Simulation summary

At the PBEsol level, FeCo2Pt4Ni (P2/m) (biaxially strained by -0.5% in the (100) plane) shows a maximum distance from Ni to its first-shell neighbors of 2.659 Å and an out-of-plane strain normal to (100) of 0.488 %.
At the optB88-vdW level, L12 Ni3Sn (Pm-3m) (remark: doubtful: the average over energy may be far from the value at the Fermi level itself, and can even change the other way) shows an electronic DOS in a window of about ±0.2 eV centered on the Fermi energy of 0.736 states/eV per atom.
According to AM05, Hf4N (Cmce) (at 10 gigapascals) has an electronic DOS in a window of about ±0.2 eV centered on the Fermi energy of 0.592 states/eV per atom.
At the r2SCAN level, W3CrO12 (I4mm) shows a volume of 13.7 Å³/atom.
At the r2SCAN level, W2CoPt (Pmmm) (on the lattice of W2IrPt) shows an electronic DOS in a window of about ±0.2 eV centered on the Fermi energy of 0.643 states/eV per atom, an average electron speed at the Fermi level of 4.369 10⁵ m/s, a spin polarisation in the vicinity of the Fermi level of -1.91 %, a modulus of rigidity (Hill average) of 91.58 GPa, a VRH Young's modulus of 240.7 GPa and a maximum spin magnetic moment on a single atom of 1.442 Bohr magnetons.
At the TM level, NiAg (Pmma) (non-spin-polarized) shows a theoretical bandgap of 0.00 eV.
According to vdW-DF-C09, RbNa2Tl3I6 (C2/m) has a m_e* of 0.38 m_0.
At the PBEsol+SOC level, Ta2Mn2Cr3Ru (Pmmm) (remark: doubtful) shows an electronic DOS in a window of about ±0.2 eV centered on the Fermi energy of 0.696 states/eV per atom, a maximum spin magnetic moment on a single atom of 2.863 Bohr magnetons and a largest single-atom μ_orb (magnitude) of 0.027 Bohr magnetons.
At the PBEsol level, ordered Al0.625Ga0.375P0.75Sb0.25 (Cm) shows an enthalpy of formation of -0.35 eV atom⁻¹.
In experiments on unstrained NiFe (P4/mmm), the volume is 11.49 Å³/atom (diffraction). At the MACE-MPA-0 (machine-learned potential) level, L10 NiFe (P4/mmm) (uniaxial strain ∥ [100]: +3%) (remark: not the ground state) shows a volume of 11.6 Å³/atom.
At the PET-OMat-S (machine-learned potential) level, CuCoRhF6 (P312) shows a volume of 12.5 Å³/atom.
At the PBEsol+U level, EuHCl (P4/nmm) (-1% uniaxial strain along [110]) shows a maximum spin magnetic moment on a single atom of 6.773 Bohr magnetons.